transition-state theory on r2SCAN+rVV10 (no better than guessing on published processes) gives the initial uptake of tetrakis(dimethylamido)titanium after the inhibitor aniline (100 Pa; a full layer wherever it stays) on bare Ru(0001) versus amorphous SiO2 with 4.1 OH per nm² (precursor at 10 Pa) (remark: this method missed its lab check on sticking probabilities; first steps on ideal surfaces, not a film's selectivity; one patch of a glass that a learned potential made; the slab has a lower form; this approach missed its lab check on selectivity; uptake on Ru(0001) may be too high; uptake on SiO2 may be too high) a log10 of the uptake selectivity for Ru(0001) over SiO₂ (ratio of rates) at 150 °C of -5.7, a log10 of the uptake selectivity for Ru(0001) over SiO₂ (ratio of rates) at 250 °C of -6.7 and a log10 of the uptake selectivity for Ru(0001) over SiO₂ (ratio of rates) at 350 °C of -6.7. r2SCAN meta-GGA predicts that Nb impurity at the bcc Mo Σ7 (321)[1̄11] symmetric tilt GB (on a Mo site at a distance of 2.9 Å from the grain boundary plane, 1 solute atom per 0.93 nm² of boundary) (remark: this method missed its lab check) has a solute segregation energy, referenced to a substitutional site in bulk Mo (negative values favour segregation) of 0.10 eV. LAK on r2SCAN geometries predicts that an O atom (bonded to 1 In and 3 Zn; 3.81 Å from the defect) at an O vacancy (charge 0; the missing O was bonded to 1 In, 1 Ga and 2 Zn; nearest metals Ga at 1.7 Å, Zn at 1.8 Å, Zn at 1.9 Å, In at 2.6 Å and Ga at 3.3 Å) in amorphous In-Ga-Zn oxide (In:Ga:Zn = 3:1:2) (remark: such values missed their lab check; a learned potential made the glass) has a ¹⁷O quadrupole coupling constant (C_Q) of 1.87 MHz. optB88-vdW//rev-vdW-DF2 predicts that ring ligand loss from adsorbed Ni(cyclo[C(CHCH₃)CHCHCHCH]) to give Ni* and cyclo[C(CHCH₃)CHCHCHCH]* on the Si termination of NiSi₂(111) (remark: this method puts whole depositions too far uphill; a bond is so stretched that an adsorbate may be little more than its pieces) has an energy change of the surface reaction, each species adsorbed on its own of 0.06 eV. transition-state theory on HSE06-D3(BJ)//r2SCAN+rVV10 with a ωB97M-V cluster correction gives the reaction Br* + H* → HBr(g) (recombinative desorption) at two bonded surface atoms (Ge-Br and Ge-H) on otherwise H-covered Si(110) (1.25 nm² cell) (remark: r2SCAN+rVV10 missed its lab check on barriers; the products lie above the transition state) a base-10 logarithm of the barrier-crossing rate constant in s⁻¹ at 400 °C of -2.7, a base-10 logarithm of the barrier-crossing rate constant in s⁻¹ at 600 °C of 1.0, a base-10 logarithm of the barrier-crossing rate constant in s⁻¹ at 800 °C of 3.3 and a base-10 logarithm of the barrier-crossing rate constant in s⁻¹ at 1000 °C of 4.9. HSE06 hybrid DFT predicts that an O vacancy with added N near the interface of orthorhombic Hf0.5Zr0.5O2(100) on amorphous SiO2 (0.7 Å from interface 1, on the orthorhombic Hf₀.₅Zr₀.₅O₂ side) (remark: one site in one model; this method missed its lab check) has a 14N isotropic hyperfine interaction at the main spin-bearing atom, charge state 0 of 20.9 MHz. DFT (PBEsol) predicts that interstitial bromine in c-In₂O₃ (ground-state configuration along the migration path) (remark: a rival form or path lies close; not checked against measurements) has a relaxation volume in charge state +1 with the Fermi level at the valence band maximum of 24.4 Å3 and an Ω_rel for q = +1 with E_F at the conduction-band minimum of 29.7 Å3. r2SCAN meta-GGA predicts that a Ga atom (with a share of the trapped electrons; neighbours O at 1.84, 1.89 and 1.90 Å; nearest metal In at 2.60 Å; 2.03 Å from the defect) at an O vacancy holding one H (charge -1; as H on metal; the missing O was bonded to 1 Ga and 3 Zn; nearest metals Zn at 2.0 Å, Ga at 2.0 Å, In at 2.1 Å, Zn at 2.8 Å and Ga at 2.9 Å) in amorphous InGaZnO₄ cooled from the melt at 3 K/ps (remark: a learned potential made the glass; metals trap two of the electrons, and in HSE06 such forms are almost never as stable as charge +1) has a Δn_s in the atomic sphere relative to the same atom without the defect of 0.08. ωB97M-V/SMD//B3LYP-D4 gives the aqueous oxidation of the Si-H bond of Si(NH2)3-H (a cluster model of hydrogen-rich nitride or polysilazane) by H2O2 (+3 explicit H₂O, c(etchant) = 1 mol/L, stepwise oxidation, alternative to the most favorable path found) (remark: this method missed its lab check; the vibrations don't confirm a saddle; probably too high, as this functional overestimates saddles with a long O-O bond) a ΔG‡(25 °C, largest rise from reactants or any earlier minimum) of 82.0 kJ mol⁻¹. r2SCAN+rVV10 predicts that the band of the Mo-O stretch of O bonded to Mo (one mode per cell) at the reacting site after the step MoO2Cl2 → MoO2Cl* + Cl* on bare AlN(10-10) (0.9 nm² surface cell) (remark: the product may have lower forms) has a ν̃_harm of 1023 1/cm. B2GP-PLYP-D3(BJ)//ωB97X-D3(BJ) gives the gas-phase dissociative ionization e⁻ + pyridazine → C4H3N2⁺ (SMILES [c]1ccnnc1) + H + 2 e⁻ (remark: this method's mean absolute error is over its lab check's limit) an E_th (thermochemical, 0 K) of 13.16 eV. In experiments on Ir3Ta (Pm-3m), a = 3.889 Å (diffraction). r2SCAN meta-GGA predicts that L12 Ir₃Ta [Pm3̄m] has a unit-cell parameter a of 3.899 Å. harmonic transition-state theory on optB88-vdW//rev-vdW-DF2 gives the reaction CCH2CH2C* + O* → CCH2CHC* + OH* on Ir(111) (remark: the same calculation in rev-vdW-DF2 missed its lab check on barriers) a base-10 logarithm of the per-site forward rate constant in s⁻¹ at 200 °C and unit coverages of -4.1, a base-10 logarithm of the per-site forward rate constant in s⁻¹ at 300 °C and unit coverages of -1.1, a base-10 logarithm of the per-site forward rate constant in s⁻¹ at 400 °C and unit coverages of 1.0 and a base-10 logarithm of the per-site reverse rate constant in s⁻¹ at 300 °C and unit coverages of 4.0. r2SCAN meta-GGA predicts that vacancy-mediated migration of aluminum in NbC [Fm3̄m] (substitutional on the Nb site, paired with V_Nb) (remark: not checked against measurements; activation energies built on it missed their lab check) has an activation energy for migration in three dimensions of 4.55 eV and a peak energy of the highest impurity–vacancy exchange step, measured from the most strongly bound impurity–vacancy pair of 2.00 eV. CCSD(T)//ωB97X-D3(BJ) gives the gas-phase dissociative electron attachment e⁻ + Ge(SiH3)3 → Ge(SiH3)2⁻ + SiH3 (remark: not checked against measurements) an E_th (thermochemical, 0 K) of 0.38 eV. DFT (PBEsol) gives Ti on the Si site at the (101) twin boundary in C54 TiSi₂ (one antisite atom per 0.80 nm², with a the shortest axis and c the longest) (remark: not checked against measurements) an energy of the solute at its most stable segregation site minus that on a substitutional site in bulk TiSi₂ of -0.64 eV. HSE06 hybrid DFT gives wurtzite-type AlN with magnesium substituted on 4.17% and hafnium on 4.17% of the cation sites (cell and ions relaxed to zero stress, single Al₄₄Mg₂Hf₂N₄₈ SQS cell) (remark: the same calculation in r2SCAN+rVV10 missed its lab check) an electromechanical coupling coefficient k_t² of 9.3 %. r2SCAN meta-GGA predicts that an O vacancy with 2 N in place of 2 O beside it near the interface of amorphous SiO2 on amorphous InGaZnO4 (model 2) (1.3 Å into the amorphous InGaZnO4 from interface 2) (remark: one site in one model; the glass itself may hold the carrier; the same calculation in HSE06 missed its lab check) has a (+2/0) charge transition level above the a-InGaZnO₄ VBM of 0.79 eV. r2SCAN+rVV10//rev-vdW-DF2 predicts that the decomposition of Ni(CH₂CHCH₂)* to Ni(CH₂CHCH)* + H* on the Al/Ni termination of NiAl(110) in the presence of preadsorbed aluminum (12.8 atoms/nm²) (supercell area of 0.94 nm²) (remark: the same calculation in rev-vdW-DF2 missed its lab check on clean surfaces' barriers; the barrier may be too high, as the path starts above the reactants' lowest state; the surface itself rearranges; the barrier may be too low, as DFT didn't follow the whole path) has an activation energy from the adsorbed reactant of 1.88 eV and an E_a of the reverse step, with the products adsorbed apart as the reference of 1.26 eV. ωB97M-V//ωB97X-D3(BJ) gives the unimolecular dissociation pathway AlCl(NiPr₂)⁻ → NiPr₂⁻ + AlCl in vacuum (remark: not checked against measurements) a ΔE of dissociation at 0 K of 2.74 eV. rev-vdW-DF2//r2SCAN+rVV10 gives SiCl₄ adsorbed on the bare (111) surface of Ge in a (2×2) adatom plus rest-atom reconstruction (coverage 0.60 per nm², reacted: split into SiCl3 (on Ge) and Cl (on Ge), 1 Si-Cl bond opened) (remark: the same calculation in r2SCAN+rVV10 missed its lab check; other products may be lower) an adsorption energy with surface reaction, referenced to the gas-phase molecule (exothermic negative) of -1.32 eV. rev-vdW-DF2 gives the surface reaction Si(CH₃)₃(OC(CH₃)(CHC(CH₃)(O)))(ads) → acac(ads) + Si(CH₃)₃(ads) on Ru(0001) (acac: acetylacetonate) a length of the breaking O-Si bond in the transition state of 1.85 Å, a rigid-slab imaginary frequency at the first-order saddle point, given as a positive number of 124 1/cm, a net adsorbate charge at the transition state from Bader analysis of -0.74 e and an E_ZPE(TS) − E_ZPE(IS) of -0.07 eV. transition-state theory on optB88-vdW//r2SCAN+rVV10 (no better than guessing on published processes) predicts that the initial uptake of (cyclopentadienyl)trimethoxohafnium after the inhibitor bis(dimethylamino)dimethylsilane (100 Pa; a layer with a one-molecule gap in each cell wherever it stays) on bare W(110) surface relative to amorphous SiO₂ with 4.1 OH nm⁻² (precursor pressure of 10 Pa) (remark: r2SCAN+rVV10 missed its lab check on sticking probabilities; first steps on ideal surfaces, not a film's selectivity; one patch of a glass that a learned potential made; the slab has a lower form; this approach missed its lab check on selectivity; uptake on SiO2 is rough; uptake on W(110) may be too high) has a log10 of the uptake selectivity for W(110) over SiO₂ (ratio of rates) at 150 °C of 0.1, a log10 of the uptake selectivity for W(110) over SiO₂ (ratio of rates) at 250 °C of 1.4 and a log10 of the uptake selectivity for W(110) over SiO₂ (ratio of rates) at 350 °C of 2.6. BEEF-vdW on rev-vdW-DF2 geometries gives an ordered monolayer of the silanetriol C11H26O3Si (O-H* + R-Si(OH)3 → O-Si(OH)2R* + H2O, R = undecyl) on β-Si3N4(0001) with 6.0 OH and 6.0 NH per nm² (remark: not checked against measurements; the silanes aren't cross-linked; a small difference, which magnifies errors) an incremental reaction energy per added molecule (2.00 → 4.00 nm⁻², negative if exothermic) of -0.3 eV. transition-state theory on HSE06-D3(BJ)//r2SCAN+rVV10 predicts that the reaction O-H* + Ru(PhEt)(Et-chd) → O-Ru(PhEt)(Et-chd·H)* (Ru(PhEt)(Et-chd) = (1-ethyl-1,4-cyclohexadiene)(ethylbenzene)ruthenium) on amorphous SiO₂ with 4.1 OH/nm² (1.45 nm² surface unit cell, gas-phase pressure of 10 Pa) (remark: r2SCAN+rVV10 missed its lab check on sticking probabilities; a higher saddle may lie on the way; a lower path may exist; an approximate top, which may be no true saddle; one patch of a glass that a learned potential made; the slab has a lower form) has a log10 of the back-reaction rate constant in s⁻¹ at 250 °C of 8.3. HSE06 on r2SCAN+rVV10 geometries predicts that monolayer GeS in the SnS structure (zigzag lattice constant changed by +2%, armchair unchanged, internal coordinates relaxed from a polar input structure) (remark: not checked against measurements) has a 2D in-plane polarization P_in of 525 pC/m and a mean effective charge of a metal cation over its polar off-centre shift of 3.9 e. r2SCAN meta-GGA predicts that polar orthorhombic (Pca21) ZrO2 with La on 3.12% of the cation sites and F on 1.56% of the anion sites (stress-free, one quasi-random Zr31LaO63F cell, uniform polarization reversal through the tetragonal structure) (remark: not checked against measurements) has an energy barrier to polarisation reversal, ΔE_b of 38.1 meV per formula unit, an energy of the switched state relative to the initial state, with the dopant sites unchanged of 1.5 meV per formula unit and a spontaneous polarization P_s (half the switched charge along c) of 49.0 μC/cm². harmonic transition-state theory on optB88-vdW//rev-vdW-DF2 gives the splitting of adsorbed Ta(NH₂)Cl₄ into adsorbed Ta(NH₂)Cl₃ and one chlorine adatom on the nitrogen-terminated (101̄1) plane of epsilon-phase TaN (remark: the same calculation in rev-vdW-DF2 missed its lab check on barriers; a bond is so stretched that an adsorbate may be little more than its pieces) a log₁₀ of the forward rate constant k_f (s⁻¹) at 200 °C of 11.8, a log₁₀ of the forward rate constant k_f (s⁻¹) at 300 °C of 11.9 and a log₁₀ of the forward rate constant k_f (s⁻¹) at 400 °C of 12.0. r2SCAN meta-GGA gives the complex formed by interstitial hydrogen and interstitial hydrogen in 2H-WSe₂ [P6₃/mmc] (2H polytype, at the measured lattice, charge 0, Ci but nearly C2h symmetry, atom: the other of the defect's two H, with 1 H as neighbours) an Einstein wavenumber ν̃_E in the stiffest direction with the remaining atoms held fixed of 2972 1/cm, an Einstein wavenumber along the intermediate principal axis (all other atoms fixed) of 569 1/cm and an Einstein wavenumber along the softest principal axis (all other atoms fixed) of 436 1/cm. DFT-LDA gives wurtzite-type AlN with scandium substituted on 41.7% of the cation sites (cell and ions relaxed to zero stress, single Al₂₈Sc₂₀N₄₈ SQS cell) (remark: the same calculation in r2SCAN+rVV10 missed its lab check; functionals disagree widely) an electromechanical coupling coefficient k_t² of 39.6 %. r2SCAN+rVV10//rev-vdW-DF2 predicts that ScI₃* dissociation into ScI₂* + I* on ScSi(010) (Sc/Si termination, c < a < b setting) (remark: the same calculation in rev-vdW-DF2 missed its lab check) has an activation energy from the adsorbed reactant of 0.64 eV and a saddle-point energy with respect to the gaseous reactant of -3.79 eV. r2SCAN + a Boltzmann size-effect model predicts that NbS [P-6m2] ((11-20) top surface, current in that plane and perpendicular to [0001], single crystal with fully diffuse surfaces) (remark: not checked against measurements; its bulk resistivity comes from a calculation that missed its lab check) has a 295 K resistivity of a square nanowire, 5 nm × 5 nm cross-section of 43.2 μΩ-cm, a 295 K resistivity of a square nanowire, 10 nm × 10 nm cross-section of 32.8 μΩ-cm and a 295 K resistivity of a square nanowire, 20 nm × 20 nm cross-section of 27.7 μΩ-cm.